crystal  symmetry  case  theory  remark  result  measured
HfSn2SiO8  Pmmm  -  DFT (PBEsol)  without LO-TO splitting  top zone-centre optical mode 863 cm^-1  -
HfGeO4  P-4m2  at 3 GPa  GW (G₀W₀@PBEsol)  -  calculated band gap 2.59 eV  -
W-Al compound WAl4  Cm  uniaxial strain ε = -0.5% along [001]  DFT (PBEsol)  -  electronic DOS in a window of about ±0.4 eV centered on the Fermi energy 0.281 states/eV per atom; strain energy per atom 0.304 meV/atom; axial stress under uniaxial loading (tensile positive) -1.120 GPa  -
diamond cubic Si  Fd-3m  -  AM05  -  volume per atom 20.1 Å³ per atom  volume 20.02 Å³/atom (300 K, diffraction)
indium gallium phosphide InGa2P3  C222  -  PBE+D3  doubtful: it includes the strain energy of another functional's geometry  formation energy per atom -0.39 eV/atom  -
C3Si7  I-4m2  -  DFT (r2SCAN)  -  formation energy per atom 0.77 eV/atom  -
ordered Hf0.25Zr0.75O2  P-4m2  -1.5% (001) biaxial strain  DFT (PBEsol)  -  relative change in the (001) interplanar spacing 0.697 %  -
GaAlNP  Pmm2  -  r²SCAN+D3(BJ)  doubtful  electronic DOS in a window of about ±0.2 eV centered on the Fermi energy 0.017 states/eV per atom  -
tetragonal PbTiO3  P4mm  -2.4% biaxial strain in the (001) plane  DFT (PBE)  doubtful: it relaxed to a cell whose proportions differ from the given one's by over 8%  volume per atom 14.0 Å³ per atom  unstrained PbTiO3 (P4mm): volume 12.68 Å³/atom (298 K, diffraction)
tungsten tantalum silicide W3TaSi5  Cm  -  SevenNet-l3i5 (machine-learned potential)  -  lowest optical phonon frequency at Γ (imaginary shown as negative) 63.08 cm^-1  -
cobalt palladium silicide Co2PdSi6  P-3m1  using the Co2NiSi6 cell parameters  DFT (PBE)  -  average nearest-neighbor distance ⟨d_NN⟩ 2.255 Å; mean Pd-site bond distance (CN = 8) 2.422 Å  -
Heusler Co2FeIn  Fm-3m  -  DFT (PBEsol)  -  volume per atom 12.8 Å³ per atom  volume 11.67 Å³/atom (diffraction)
potassium titanium zirconium oxide KTiZr2O6  P4/mmm  -  DFT-LDA  doubtful: it includes the strain energy of another functional's geometry  formation energy per atom -2.86 eV/atom  -
barium zirconium tin oxide Ba3ZrSn2O9  P-3m1  -  rigid-ion Morse (force field)  without LO-TO splitting  top zone-centre optical mode 844 cm^-1  -
barium strontium zirconium oxide BaSrZr2O6  Fm-3m  -  DFT (PBEsol)  doubtful  hole effective mass (harmonic mean over directions) 1.214 m0  -
barium strontium ruthenium oxide BaSr2Ru3O9  Cmmm  -  SevenNet-l3i5 (machine-learned potential)  -  volume per atom 12.9 Å³ per atom  -
platinum indium phosphide Pt2InP  Pmn21  -  DFT (r2SCAN)  doubtful: it includes the strain energy of another functional's geometry  formation energy per atom -0.49 eV/atom  -
europium cadmium arsenide Eu2CdAs2  Cmc21  -  PBE+U  -  volume per atom 28.7 Å³ per atom  volume 28.06 Å³/atom (150 K, diffraction)
niobium hafnium oxide Nb3HfO8  Imm2  -  DFT (r2SCAN)  -  formation energy per atom -3.00 eV/atom  -
ordered Sn0.375Si0.125Ge0.5  Cm  -1% (001) biaxial strain  DFT (r2SCAN)  -  volume per atom 26.5 Å³ per atom  -
barium tin titanium oxide BaSnTi2O6  Amm2  -  PBE+U  -  conduction-band effective mass 0.96 m0  -
Cs2HgO2  I4/mmm  +1% biaxial strain in the (001) plane  DFT (PBE)  -  calculated band gap 2.10 eV  -
hafnium niobium oxide HfNbO4  R-3m  -  DFT (r2SCAN)  -  electronic DOS in a window of about ±0.2 eV centered on the Fermi energy 0.991 states/eV per atom  -
Ge  -  two-dimensional crystal  DFT (PBEsol)  -  average nearest-neighbor distance ⟨d_NN⟩ 2.332 Å; vertical distance between the top and bottom atoms 0.000 Å; a-axis lattice constant 4.040 Å; mean Ge-site bond distance (CN = 3) 2.332 Å  -
Fe-Co-Pt compound Fe6CoPt  P4/mmm  +1% (001) biaxial strain  DFT (PBE)  -  net magnetic moment μ 2.29 μB per atom  -
CuAu-ordered Ga0.5Al0.5N  P-4m2  -2% (001) biaxial strain  MACE-MPA-0+D3(BJ) (machine-learned potential)  -  volume per atom 10.7 Å³ per atom  -
RuIr  P-6m2  -  WC  -  electronic DOS in a window of about ±0.2 eV centered on the Fermi energy 0.860 states/eV per atom; Fermi velocity averaged over the Fermi surface 5.637 10⁵ m/s  -
WMoSe3Te  P3m1  uniaxial strain ε = -0.75% along [11-20]  GLLB-SC  -  hole effective mass (harmonic mean over directions) 1.258 m0  -
yttrium aluminum gallium nitride YAl4GaN6  P3m1  -  DFT-LDA  -  calculated lowest direct bandgap 2.581 eV  -
GeF2  P212121  -  rev-vdW-DF2  -  conduction-band effective mass 1.22 m0  -
barium calcium hafnium oxide BaCaHf2O6  P4/mmm  -  DFT-LDA  -  lowest optical phonon frequency at Γ (imaginary shown as negative) -142.9 cm^-1  -
lanthanum lutetium oxide LaLuO3  R-3c  -  DFT (r2SCAN)  without LO-TO splitting  top zone-centre optical mode 663 cm^-1  -